Computed values

Compound	Symmetry	Case	expt.	Functional	Remark	Result
SnSi₄C₅	#156	under biaxial strain of +1.6% in the (0001) plane, other dimensions fixed	-	PBEsol	-	wavenumber of the lowest-lying optical phonon at the Brillouin zone centre (negative if imaginary) 102.6 cm⁻¹
Cd₂ZnCl₆	-	2D slab, in-plane strain: +1.2%, biaxial	-	WC	-	wavenumber of the lowest-lying optical phonon at the Brillouin zone centre (negative if imaginary) 44.02 cm⁻¹
NaAuTe	#194	+1% uniaxial deformation along [0001]	-	r2SCAN	-	wavenumber of the lowest-lying optical phonon at the Brillouin zone centre (negative if imaginary) 20.20 cm⁻¹
Cd4SSe2Te	P3m1	-1% biaxial strain in the (0001) plane	-	PET-OMAD-S (machine-learned potential)	-	wavenumber of the lowest-lying optical phonon at the Brillouin zone centre (negative if imaginary) 18.88 cm⁻¹
Mg₂Cd₃S₄Se	#44	-	-	PET-OMat-S (machine-learned potential)	-	wavenumber of the lowest-lying optical phonon at the Brillouin zone centre (negative if imaginary) 42.09 cm⁻¹
GaAlN₂	#156	(11-20) in-plane biaxial strain of -0.8%	Al0.5Ga0.5N (alloy, P63mc): electronic permittivity 4.4 (film, in the basal plane, infrared ellipsometry)	PBE	-	wavenumber of the lowest-lying optical phonon at the Brillouin zone centre (negative if imaginary) 115.5 cm⁻¹; ε∞ (isotropic average) 5.159; long-wavelength index of refraction (isotropic average) 2.271
InGaAlN3	I4mm	-	-	SevenNet-0 (machine-learned potential)	-	wavenumber of the lowest-lying optical phonon at the Brillouin zone centre (negative if imaginary) 87.87 cm⁻¹
Hg₂SSe	#115	[001] axis strained by +1%, remaining dimensions unchanged	-	Stillinger-Weber (force field)	-	wavenumber of the lowest-lying optical phonon at the Brillouin zone centre (negative if imaginary) 69.78 cm⁻¹
MgCd5Te6	P3m1	-	-	PET-OMAD-S+D3(BJ) (machine-learned potential)	-	wavenumber of the lowest-lying optical phonon at the Brillouin zone centre (negative if imaginary) 16.38 cm⁻¹
Sc₃InN₄	#65	-	-	PBEsol	-	wavenumber of the lowest-lying optical phonon at the Brillouin zone centre (negative if imaginary) 136.1 cm⁻¹
Ir₂ZnGa₂	#139	-	-	SevenNet-l3i5 (machine-learned potential)	-	wavenumber of the lowest-lying optical phonon at the Brillouin zone centre (negative if imaginary) 66.42 cm⁻¹
Y2PF3	Cmmm	at 4 GPa	-	PBEsol	doubtful: two programs disagree under PBEsol	wavenumber of the lowest-lying optical phonon at the Brillouin zone centre (negative if imaginary) -82.50 cm⁻¹
SOD-MgO	-	-	MgO (periclase, Fm-3m): refractive index 1.737 (single crystal, at 589 nm, synthetic); MgO (rocksalt, Fm-3m): electronic permittivity 2.95 (single crystal, 295 K, infrared reflectance)	PBE	-	wavenumber of the lowest-lying optical phonon at the Brillouin zone centre (negative if imaginary) 191.9 cm⁻¹; ε∞ (isotropic average) 2.596; long-wavelength index of refraction (isotropic average) 1.611; birefringence (ne − no) 0.000
cubic Li₃Bi	#225	under biaxial strain of +2.4% in the (001) plane, other dimensions fixed	-	PBE+D3(BJ)	-	wavenumber of the lowest-lying optical phonon at the Brillouin zone centre (negative if imaginary) 167.6 cm⁻¹
Hg₃Zn₅Se₈	#156	-	-	Stillinger-Weber (force field)	-	wavenumber of the lowest-lying optical phonon at the Brillouin zone centre (negative if imaginary) 19.87 cm⁻¹
ScInN₂	#166	(0001) in-plane biaxial strain of -0.75%	-	PET-OMat-S+D3(BJ) (machine-learned potential)	-	wavenumber of the lowest-lying optical phonon at the Brillouin zone centre (negative if imaginary) 145.2 cm⁻¹